{"formula": "D022 niobium trialuminide", "case": "Co substitutional on Al (Co_Al) (site 2 of 2), 1 in 27", "xc": "DFT-HSE06", "remark": "doubtful", "net spin moment of the cell [μB]": 2.647}
{"formula": "PbSnGeBr6", "sg": "P312", "xc": "GLLB-SC", "mean electron effective mass [electron masses]": 0.45}
{"formula": "alpha-triniobium octabromide", "case": "two-dimensional crystal, 2 layers", "xc": "r2SCAN+D3(BJ)-ATM", "work function [eV]": 4.56}
{"formula": "AuTa14S2", "sg": "R-3", "xc": "DFT-PBEsol", "density of states within about 0.4 eV of the Fermi level [states/eV per atom]": 0.683}
{"formula": "gold dialuminide", "case": "(311)-oriented slab, about 13 Å thick, with Ga for the outermost Al", "xc": "DFT-HSE06", "calculated band gap [eV]": 0.00}
{"formula": "HfFeNi4", "sg": "R3m", "xc": "HSE12s", "remark": "doubtful: the cell isn't fully relaxed", "volume [Å³ per atom]": 13.5}
{"formula": "YLiPo2", "sg": "R-3m", "xc": "PET-MAD-S 1.6 (machine-learned potential)", "bulk modulus [GPa]": 33}
{"formula": "Au2RhSr8", "sg": "C2/m", "case": "Ag substitutional on Au (Ag_Au), 1 in 6", "xc": "DFT-HSE06", "density of states within about 0.4 eV of the Fermi level [states/eV per atom]": 0.578}
{"formula": "GeSbTe3", "case": "S substitutional on Te (S_Te) (next to 1 Ge and 2 Sb) in a sheet, 4.17% S", "xc": "HISS", "density of states within about 0.4 eV of the Fermi level [states/eV per atom]": 0.406}
{"formula": "HCuOF", "sg": "P2_1/c", "xc": "DFT-r2SCAN", "largest spin moment on one atom [μB]": 0.720}
{"formula": "NiCo2B", "sg": "I-4", "xc": "PET-OMat-S (machine-learned potential)", "remark": "without LO-TO splitting", "highest zone-center phonon frequency [cm⁻¹]": 513}
{"formula": "Cr3Sr2As2O2", "sg": "C2", "case": "Si substitutional on As (Si_As), 1 in 8", "xc": "DFT-r2SCAN", "density of states within about 0.4 eV of the Fermi level [states/eV per atom]": 0.323, "spin polarisation near the Fermi level [%]": 17.69, "net spin moment of the cell [μB]": 12.91, "largest spin moment on one atom [μB]": 3.245}
{"formula": "Al5InP2As4", "sg": "P3m1", "case": "neutral P monovacancy (V_P) (site 2 of 2), 48-atom cell, from the pure elements", "xc": "DFT-HSE06", "remark": "doubtful: it includes the strain energy of another functional's geometry", "formation energy [eV]": 4.38}
{"formula": "cadmium metagermanate", "sg": "R-3c", "xc": "DFT-PBEsol", "volume [Å³ per atom]": 10.4, "lab value": "CdGeO3 (C2/c): volume 12.98 Å³/atom (diffraction)"}
{"formula": "GaAg2BS4", "sg": "I-4", "case": "(100)-oriented surface, 5.5 Å film", "xc": "PET-MAD-S 1.6 (machine-learned potential)", "surface energy [J/m²]": 0.56}
{"formula": "BiSb3Te6", "case": "(010)-oriented slab, about 8 Å thick (on the ordered crystal's own axes), with S for the outermost Te", "xc": "DFT-PBEsol", "electron affinity [eV]": 4.38}
{"formula": "HPbOI", "case": "two-dimensional crystal", "xc": "DFT-PBEsol", "electron affinity [eV]": 3.13}
{"formula": "Al3OsU2", "sg": "P6_3/mmc", "xc": "DFT-r2SCAN", "remark": "doubtful", "formation energy [eV per atom]": -0.43}
{"formula": "CdMgSSe", "sg": "P3m1", "case": "(11-20)-oriented surface, 6.3 Å film", "xc": "DFT (LDA)", "ionization potential [eV]": 6.34}
{"formula": "Sn4CoMn", "sg": "I422", "xc": "DFT-PBEsol", "net magnetic moment [μB per atom]": 0.42}
{"formula": "RuV2Ti", "sg": "F-43m", "case": "(110)-oriented surface, 8.5 Å film", "xc": "DFT-HSE06", "density of states within about 0.2 eV of the Fermi level [states/eV per atom]": 0.775}
{"formula": "RhCa2F8", "sg": "C2/m", "xc": "DFT-HSE06", "lattice constant a [Å]": 9.615, "lattice constant b [Å]": 7.303, "lattice constant c [Å]": 4.537, "density [g/cm³]": 3.706, "mean distance to the nearest neighbour [Å]": 2.017, "β of the conventional cell [°]": 109.5}
{"formula": "Ga2RaBr6", "sg": "R3", "case": "two-dimensional crystal, 4 layers", "xc": "HSE06+D3(BJ)", "mean electron effective mass [electron masses]": 0.90}
{"formula": "V2NAs", "sg": "P63/mmc", "case": "(11-20) surface, 7.6 Å film", "xc": "DFT-r2SCAN", "surface energy [J/m²]": 1.55}